SSe2Sn4Te (space group Pmm2) (-1% biaxial strain in the (001) plane) was studied in PET-MAD-S 1.6 (machine-learned potential), where its atomic volume equals 28.4 Å³/atom. Within GW (G0W0@PBEsol), Cu2GaInO4 (space group P-3m1) (+2.4% biaxial strain in the (0001) plane) is found to have a calculated bandgap energy of 1.35 eV. Within RPBE, Li2O2Pd (space group Immm) (+1% biaxial strain in the (100) plane) (remark: without LO-TO splitting) is found to have a highest phonon wavenumber at q = 0 (without LO–TO splitting) of 540 1/cm. Within DFT-PBE, CrLa5Sn3 (space group P6_3/mcm) is found to have a net spin moment of 0.00 Bohr magnetons per atom. Within Stillinger-Weber (force field), wurtzite CdS (-0.75% biaxial strain in the (0001) plane) is found to have an atomic volume of 24.6 Å³/atom. Experimentally, unstrained CdS (P63mc) has a volume of 25.12 Å³/atom (diffraction). Ge2NiPd (space group Pmn2_1) was studied in DFT-PBEsol, where its a equals 3.485 Å, its b-axis length equals 5.574 Å, its c-axis length equals 5.989 Å, its ρ_calc equals 8.859 g/cm3, its average distance from each atom to its closest neighbor equals 2.405 Å and its smallest first-neighbour distance of nickel equals 2.412 Å. Within PW91, fluorite-type SnO2 (space group Fm-3m) is found to have a calculated minimum direct band gap of 1.596 eV. In the lab, SnO2 (P42/mnm) shows a band gap of 3.5 eV (approximate). Within DFT (LDA), Hf2S8TiZr (space group C222) is found to have an atomic volume of 20.6 Å³/atom. Br3OPa (space group C2/m) (+1.2% shear strain between [100] and [010]) was studied in r²SCAN+D3(BJ), where its lowest Γ-point phonon frequency excluding acoustic modes (imaginary reported as negative) equals 24.98 1/cm. Within DFT-HSE06, ordered CdS0.5Se0.5 (space group P3m1) is found to have a calculated bandgap energy of 1.64 eV. Within DFT-PBEsol, DyFePd4 (space group P-6m2) (on the lattice of DyFeNi4) is found to have a net spin moment of 1.17 Bohr magnetons per atom. Within DFT (LDA), AlMnZr2 (space group Fm-3m) is found to have an electronic density of states near the Fermi level (within about 0.2 eV) of 0.519 states/eV per atom, an average Fermi velocity of 2.571 10⁵ m/s and a maximum local spin moment of 0.000 Bohr magnetons. orthorhombic GeS (space group Pnma) was studied in DFT (LDA), where its atomic volume equals 18.9 Å³/atom. When it is measured, the volume is 20.54 Å³/atom (diffraction). Within DFT-PBEsol, a sheet of BiI6Sb (+1.6% biaxial strain in its plane) is found to have a conduction band minimum below the vacuum level of 4.00 eV. Within DFT-PBE, TaTiN2 (space group P-6) (on the lattice of TaVN2) is found to have an electronic density of states near the Fermi level (within about 0.4 eV) of 0.352 states/eV per atom. ScGaN2 (space group P4/mmm) (+0.5% biaxial strain in the (100) plane) was studied in PET-OMAD-S (machine-learned potential), where its strain energy Es equals 0.795 meV atom⁻¹ and its mean in-plane stress σ∥ (positive = tensile) equals 2.498 GPa.